Simulation summary

crystal & space group & case & experiment & method & remark & result \\
\hline
Pt3Zn2Sn & P-3m1 & - & - & PET-OMat-S (machine-learned potential) & - & softest optical mode frequency at q = 0 (negative if unstable) 54.83 1/cm \\
H$_{6}$VO$_{3}$F$_{3}$ & R3m, No. 160 & at 3 GPa & - & PBEsol & - & volumetric change -11.40 % \\
AlB$_{5}$N$_{6}$ & P3m1, No. 156 & at 3 GPa & - & GW (G0W0 from PBE) & - & calculated minimum direct band gap 6.259 eV \\
Sr$_{2}$MgAg$_{4}$Ga$_{3}$ intermetallic & P$\bar{4}$m2, No. 115 & - & - & LDA & - & D(E) averaged from about 0.2 eV below to about 0.2 eV above E$_{F}$ 0.523 states/eV per atom \\
Ba$_{2}$Cu$_{4}$Zn$_{3}$Ga intermetallic & P$\bar{4}$m2, No. 115 & - & - & PBEsol & - & D(E) averaged from about 0.2 eV below to about 0.2 eV above E$_{F}$ 0.478 states/eV per atom \\
potassium barium arsenide KBaAs & F$\bar{4}$3m, No. 216 & - & - & CAM-B3LYP & - & mean atomic volume 40.1 Å³/atom \\
Ag$_{3}$BrI$_{2}$ & Imm2, No. 44 & - & - & MS-PBEl & - & reciprocal of the direction-averaged inverse hole effective mass 0.540 m_0 \\
Hf$_{12}$Te$_{3}$S & P1, No. 1 & +3.6% biaxial strain in the (001) plane & - & OFR2 & - & D(E) averaged from about 0.4 eV below to about 0.4 eV above E$_{F}$ 0.686 states/eV per atom \\
theta-Al$_{2}$Cu & - & - & Poisson's ratio = 0.34 (4.2 K, ultrasonic pulse-echo), Debye temperature = 402 K (single crystal, from elastic constants, pulse-echo-overlap elastic constants at 4.2 K) & PET-OMAD-S (machine-learned potential) & - & C$_{44}$ 29.24 GPa; ν$_{H}$ 0.344; longitudinal acoustic velocity (polycrystalline average) 5.744 km s⁻¹; polycrystalline shear wave velocity 2.802 km s⁻¹; Θ$_{D}$ (elastic) 384.7 K \\
copper silicide Cu$_{6}$Si & R$\bar{3}$m, No. 166 & - & - & PBEsol & - & formation energy per atom -0.04 eV/atom \\
Mo$_{4}$CuGeC$_{2}$ & P$\bar{6}$m2, No. 187 & - & - & HSE06 & - & bulk modulus K 220 GPa \\
cesium silver gold selenide CsAgAu$_{2}$Se$_{2}$ & P$\bar{1}$, No. 2 & - & - & HSE06 & - & mean atomic volume 34.9 Å³/atom \\
barium magnesium fluoride Ba$_{2}$MgF$_{6}$ & I4/mmm, No. 139 & - & - & r²SCAN & - & electron effective mass 0.66 m_0 \\
TiSn$_{3}$SSe$_{7}$ & Pm, No. 6 & -0.8% biaxial strain in the (001) plane & - & r²SCAN+rVV10 & - & optical reflectance for 589 nm light 29.89 %; refractive index at a wavelength of 589 nm 3.159; imaginary refractive index (589 nm) 0.851; refractive index at a wavelength of 193 nm 2.023; imaginary refractive index (193 nm) 2.330 \\
SrMnSeO$_{6}$ & P312, No. 149 & - & - & r²SCAN & - & electron effective mass 0.88 m_0 \\
Tl$_{2}$Ag$_{2}$SeS & Ima2, No. 46 & - & - & MACE-MPA-0 (machine-learned potential) & - & maximum phonon frequency at Γ (simulation cell) 186.6 1/cm; E − E(P4mm ordering) 1.433 meV per atom \\
SiF$_{4}$ & Fdd2, No. 43 & - & SiF4 (I-43m): volume = 15.83 Å³/atom (diffraction) & rev-vdW-DF2 & - & mean atomic volume 15.3 Å³/atom \\
hexagonal Pt$_{2}$Si & - & - & Pt2Si (I4/mmm): volume = 15.49 Å³/atom (diffraction) & BEEF-vdW & - & mean atomic volume 15.0 Å³/atom \\
Zr$_{6}$MnAu intermetallic & Cmmm, No. 65 & - & - & MACE-MPA-0 (machine-learned potential) & - & mean atomic volume 20.9 Å³/atom \\
rubidium mercury fluoride Rb$_{2}$HgF$_{6}$ & Fm$\bar{3}$m, No. 225 & -0.8% uniaxial strain along [001] & - & PBEsol & doubtful: the average over energy may be far from the value at the Fermi level itself, and can even change the other way & D(E) averaged from about 0.2 eV below to about 0.2 eV above E$_{F}$ 0.982 states/eV per atom \\
C$_{7}$H$_{11}$NO$_{4}$ & P2$_{1}$, No. 4 & at 1 GPa & - & rVV10 & without LO-TO splitting & highest Γ-point phonon frequency 3465 1/cm \\
CO$_{2}$ & Pbcn, No. 60 & - & - & HSE06+D3 & doubtful: two programs disagree under rVV10 & cell parameter a 4.863 Å; unit cell dimension b 6.433 Å \\
Li8SnGeO8 & Amm2 & +1.5% shear strain between [010] and [001] & - & HSE06 & - & calculated minimum direct band gap 5.052 eV; median optical excitation energy 11.61 eV \\
AlB$_{2}$N$_{2}$P & P3m1, No. 156 & - & - & PBEsol & doubtful & reciprocal of the direction-averaged inverse hole effective mass 0.372 m_0 \\
GeSbF$_{5}$ & P1, No. 1 & - & - & rev-vdW-DF2 & - & cell parameter a 5.885 Å; unit cell dimension b 6.265 Å; cell parameter along the c axis 7.188 Å; mass density 4.295 g/cm^3; average nearest-neighbor distance ⟨d$_{NN}$⟩ 1.969 Å \\
Zr$_{4}$Te$_{5}$S$_{3}$ & Cm, No. 8 & - & - & r²SCAN+D3(BJ) & - & formation energy per atom -1.35 eV/atom \\
U4Te3O4 & I4/mmm & +1.5% uniaxial strain along [001] & - & HSE06 & - & magnetization M 0.91 μB/atom \\
PtPd$_{8}$ intermetallic & I4/mmm, No. 139 & - & - & PBEsol & - & calculated energy band gap 0.00 eV \\
Hf3SeTe5 & P3m1 & - & - & LDA & - & D(E) averaged from about 0.2 eV below to about 0.2 eV above E$_{F}$ 0.279 states/eV per atom \\
D022 VPt$_{3}$ & - & spins ferromagnetic & VPt3 (I4/mmm): volume = 14.58 Å³/atom (diffraction) & PBEsol & - & mean atomic volume 14.4 Å³/atom \\
Hf2In2C & R-3m & - & - & PET-OMAD-S (machine-learned potential) & - & formation energy per atom -0.60 eV/atom \\
indium antimonide InSb & Pmna, No. 53 & +3% uniaxial strain along [001] & - & HSE06 & doubtful & ΔE vs. the undeformed cell 7.508 meV per atom \\